Simulation summary

Calculations on orthorhombic Sr<sub>4</sub>NiPtCu<sub>2</sub>P<sub>4</sub> (space group Imm2, No. 44) (-1% biaxial strain in the (001) plane) with MACE-MPA-0 (machine-learned potential) yield a wavenumber of the lowest-lying optical phonon at the Brillouin zone centre (negative if imaginary) of 68.62 cm⁻¹. With TM, we obtain for monoclinic GaAlNP (space group Cc, No. 9) a mean atomic volume of 14.9 Å^3/atom. Calculations on ZnTe (space group P6422) (+2.4% biaxial strain in the (11-20) plane, other dimensions held) with BEEF-vdW yield a strain-induced change in total energy of 9.291 meV per atom and an average in-plane stress (tensile positive) of 2.256 GPa. Calculations on rhombohedral Zn<sub>3</sub>In<sub>2</sub>O<sub>6</sub> (space group R3m, No. 160) (+1.5% biaxial strain in the (0001) plane) with HSE06 yield a wavenumber of the lowest-lying optical phonon at the Brillouin zone centre (negative if imaginary) of 57.51 cm⁻¹. With SOGGA, we obtain for orthorhombic ordered Ga<sub>0.75</sub>Al<sub>0.25</sub>Sb (space group Amm2, No. 38) a mean atomic volume of 28.4 Å^3/atom. Calculations on tetragonal Ag<sub>4</sub>RhCu (space group I422, No. 97) (on the lattice of Mg4RhCu) with PBEsol yield an electronic DOS in a window of about ±0.2 eV centered on the Fermi energy of 0.488 states/eV per atom. With PBEsol, we obtain for tetragonal La<sub>3</sub>FeGe (space group P4mm, No. 99) a mean atomic volume of 26.3 Å^3/atom. With r2SCAN+D3(BJ), we obtain for InTe (space group P-6m2) a wavenumber of the lowest-lying optical phonon at the Brillouin zone centre (negative if imaginary) of 16.04 cm⁻¹, an orientation-averaged phonon thermal conductivity at 300 K of 5.223 W/(m K), a basal-plane (⊥ c) lattice thermal conductivity at T = 300 K of 7.329 W/(m K), a lattice contribution to the c-axis thermal conductivity at 300 K of 1.012 W/(m K) and a direction-averaged lattice contribution to the thermal conductivity at 300 K with every element isotopically pure of 5.306 W/(m K). Experiment gives InTe (I4/mcm) a thermal conductivity of 0.5 W/(m K) (300 K, lattice part, approximate), a thermal conductivity of 1 W/(m K) (300 K) and a thermal conductivity of 1.2 W/(m K) (single crystal, along c, 300 K, less the electrons' part, PPMS thermal transport option). With PBEsol, we obtain for rhombohedral CuInSn<sub>2</sub>O<sub>6</sub> (space group R3, No. 146) (remark: without LO-TO splitting) a highest Γ-point phonon frequency of 598 cm⁻¹. Calculations on tetragonal CaZnIn (space group I4/mmm, No. 139) with HSE06 yield an electronic DOS in a window of about ±0.2 eV centered on the Fermi energy of 0.383 states/eV per atom. With HSE12, we obtain for Sc4C2SSe (space group P-6m2) (remark: doubtful) a computed min. direct gap of 1.591 eV. Calculations on orthorhombic Ag<sub>5</sub>Pt (space group Cmmm, No. 65) (on the lattice of Rh5Pt) with HSE06 yield a computed electronic band gap of 0.00 eV.